Benchmark for hexagonal YAlO3

### Lattice constant a
| source | value | notes |
|---|---|---|
| DFT-PBE | 3.476 Å | calculated |
| PBE0 | 3.453 Å | calculated |
| vdW-DF2 | 3.518 Å | calculated |
| revTPSS | 3.468 Å | calculated |
| DFT-r2SCAN | 3.453 Å | calculated |
| PBE+D3 | 3.454 Å | calculated |
| RPBE | 3.505 Å | calculated |
| MS2 | 3.453 Å | calculated |
| DFT (LDA) | 3.419 Å | calculated |
| DFT-HSE06 | 3.452 Å | calculated |
| LAK | 3.477 Å | calculated |
| DFT-PBEsol | 3.444 Å | calculated |
| HSEsol | 3.431 Å | calculated |
| SCAN | 3.448 Å | calculated |
| lab | 3.68 Å | (1,0)-type |
| lab | 3.678 Å | hexagonal |

### Volume
| source | value | notes |
|---|---|---|
| PET-MAD-S 1.6 (machine-learned potential) | 11.76 Å³/atom | calculated |
| B3LYP | 11.96 Å³/atom | calculated |
| DFT-PBE | 12.01 Å³/atom | calculated |
| r2SCAN+D4 | 11.68 Å³/atom | calculated |
| DFT-PBEsol | 11.67 Å³/atom | calculated |
| r2SCANh | 11.68 Å³/atom | calculated |
| SevenNet-0 (machine-learned potential) | 12.1 Å³/atom | calculated |
| revTPSS | 11.86 Å³/atom | calculated |
| LAK | 11.98 Å³/atom | calculated |
| r2SCAN+D3 | 11.66 Å³/atom | calculated |
| DFT-HSE06 | 11.7 Å³/atom | calculated |
| DFT-r2SCAN | 11.75 Å³/atom | calculated |
| DFT (LDA) | 11.35 Å³/atom | calculated |
| PBE0 | 11.7 Å³/atom | calculated |
| lab | 12.34 Å³/atom | diffraction |

### Lattice constant c
| source | value | notes |
|---|---|---|
| DFT-r2SCAN | 11.38 Å | calculated |
| PBE0 | 11.33 Å | calculated |
| DFT-PBEsol | 11.36 Å | calculated |
| DFT (LDA) | 11.23 Å | calculated |
| optB86b-vdW | 11.44 Å | calculated |
| LAK | 11.44 Å | calculated |
| r2SCANh | 11.33 Å | calculated |
| vdW-DF3-opt2 | 11.42 Å | calculated |
| SCAN | 11.36 Å | calculated |
| BEEF-vdW | 11.52 Å | calculated |
| HSEsol | 11.26 Å | calculated |
| DFT-HSE06 | 11.33 Å | calculated |
| HSE06+D3 | 11.28 Å | calculated |
| revPBE+D3 | 11.45 Å | calculated |
| lab | 10.52 Å | (1,0)-type |